## Fe₂PdRh₆ (space group No. 12)
r2SCAN meta-GGA results
ρλ product along the least favorable axis: 17.6 ×10⁻¹⁶ Ω m²

## AtBr₂Sb (space group No. 12)
r2SCAN+rVV10 results
shortest Sb–Br bond length: 2.81 Å
shortest Sb–At bond length: 3.08 Å

## BiLaSe (space group No. 139)
r2SCAN+rVV10 results
V_zz(Bi): -92.2 ×10²¹ V/m²
quadrupole asymmetry parameter for bismuth: 0.19
magnitude of C_Q(Bi): 941 MHz
maximum bismuth nuclear quadrupole resonance (NQR) frequency: 156 MHz
V_zz(Se): -6.29 ×10²¹ V/m²
quadrupole asymmetry parameter for selenium: 0.00

## SrCrIn5 (space group P4/mmm)
r2SCAN with spin–orbit coupling results
magnetocrystalline anisotropy constant: 0.38 MJ/m³
anisotropy energy E_ani: 0.43 meV per magnetic atom
magnetocrystalline anisotropy field μ₀H_A: 4.1 T
κ (magnetic hardness): 2.94
upper limit of the energy product: 11 kJ/m³
spin magnetisation: 0.24 T

## C₄H₈N₂O₃ (space group No. 4)
r2SCAN+rVV10 shifted to the HSE06 gap results
long-wavelength refractive index: 1.64
electronic dielectric constant: 2.68
refractive index at 589 nm: 1.65
birefringence in the long-wavelength limit: 0.213
589 nm birefringence: 0.228
ν_d: 56

## NiPtTe₂ (space group No. 156)
r2SCAN+rVV10 results
lightness in the CIE L*a*b* color space: 79
redness (a*): -6
b* (CIELAB color): 23
CIE 1976 a,b chroma: 24

## Cl₈InSn₂Ti (space group No. 2)
r2SCAN+U+rVV10 results
abs(m_spin) on Ti (SOC): 0.83 Bohr magnetons
net spin moment μ_S from a spin-orbit calculation: 1.00 μB per formula unit

## RbAg2As3Se6 (space group P21/c)
r2SCAN+rVV10 results
4p orbital population per Rb atom (occupied states): 6.0
rubidium 4p band centre (filled states only, valence band top at zero): -11.03 eV
4d orbital population per Ag atom (occupied states): 9.8
silver 4d band centre (filled states only, valence band top at zero): -3.48 eV
4s orbital population per As atom (occupied states): 1.8
arsenic 4s band centre (filled states only, valence band top at zero): -10.80 eV

## Se₂Te₃Y₆ (space group No. 166)
r2SCAN+rVV10 results
theoretical band gap with SOC: 0.00 eV

## CoMgSn₃ (space group No. 12)
r2SCAN meta-GGA results
theoretical band gap with SOC: 0.00 eV

## Cs₅IrO₆ (space group No. 12)
r2SCAN meta-GGA results
average Bader charge of Cs: 0.83 e
average Bader charge of Ir: 2.37 e
average Bader charge of O: -1.09 e

## Ga₃In₂Sn (space group No. 15)
r2SCAN meta-GGA results
reflectivity for light of wavelength 450 nm: 88 %
reflectivity for light of wavelength 550 nm: 87 %
reflectivity for light of wavelength 633 nm: 86 %
reflectivity for light of wavelength 650 nm: 86 %

## α-SeSn (space group No. 62)
r2SCAN+rVV10 shifted to the HSE06 gap results
long-wavelength refractive index: 3.84
electronic dielectric constant: 14.7
refractive index at 589 nm: 5.10
birefringence in the long-wavelength limit: 0.189
589 nm birefringence: 0.691
threshold energy for direct absorption of 1 per micrometer: 1.41 eV
observed: refractive index = 3.595 (extrapolated to infinite wavelength), electronic permittivity = 18 (single crystal, along b, 295 K, far-infrared reflectance)

## RhSi₂Sr (space group No. 11)
r2SCAN meta-GGA results
elastic stiffness constant C46: -3.7 GPa

## Na3PrTb2Te6 (space group C2/m)
r2SCAN+rVV10 results
energy separation between the two highest valence bands: 0.00 eV

## Cr₃O₄ (space group No. 141)
r2SCAN+U results
hole effective mass m_h* in the (001) plane: 2.5 m0
c-axis hole mass m_h,c: 4.7 m0